HSE06 gives rock-salt KF(001) surface (slab thickness = 10.6 Å) an E_vac − E_CBM of 0.8 eV. LDA predicts that zinc-blende GaP(110) surface (No. 216) (slab thickness = 21.1 Å) has an E_vac − E_CBM of 4.5 eV. In experiments on the (110) surface of GaP (F-43m), the electron affinity is 3.45 eV (single crystal, (110) face, cleaved surface, approximate preliminary value, photoemission). PBE+D3(BJ) gives rhombohedral ordered InP0.4As0.6(11-20) surface (No. 160) (slab thickness = 6.5 Å) an E_vac − E_CBM of 4.3 eV. PBEsol gives tetragonal ordered SrHf0.5Ti0.5O3(100) surface (No. 87) (slab thickness = 11.2 Å) an E_vac − E_CBM of 3.2 eV. r²SCAN predicts that β-Ga2O3(100) surface (No. 12) (slab thickness = 6.1 Å) has an E_vac − E_CBM of 4.8 eV. Measurements on it find an electron affinity of 4 eV (single crystal, (100) face, photoemission spectroscopy). r2SCAN+D3(BJ) predicts that hexagonal delafossite ScCuO2(11-20) surface (slab thickness = 6.5 Å) has an E_vac − E_CBM of 1.8 eV. HSE06 gives a sheet of GeTiO3 (R-3) (2 layers) (remark: doubtful: the cells may differ in a second way, such as a distortion that only some of them made, so their differences needn't come from the stated change) an E_vac − E_CBM of 3.7 eV. vdW-DF-cx gives a 2D sheet of α-SnS (No. 62) (3 ML) an E_vac − E_CBM of 3.4 eV. In experiments on SnS (Pnma), the electron affinity is 3.65 eV (single crystal, 300 K, XPS and IPES). LDA predicts that tetragonal ordered CdS0.6Se0.4(100) surface (No. 119) (slab thickness = 4.2 Å) has an E_vac − E_CBM of 4.0 eV. rSCAN gives the (100) surface of monoclinic GaAlO3 (C2/m) (17.5 Å film) an E_vac − E_CBM of 3.4 eV. r2SCAN+D4 gives trigonal ordered In0.5Ga0.5As(11-20) surface (No. 156) (slab thickness = 8.4 Å) an E_vac − E_CBM of 3.9 eV. LAK predicts that trigonal CaMgTe2(11-20) surface (No. 156) (slab thickness = 4.7 Å) has an E_vac − E_CBM of 2.8 eV.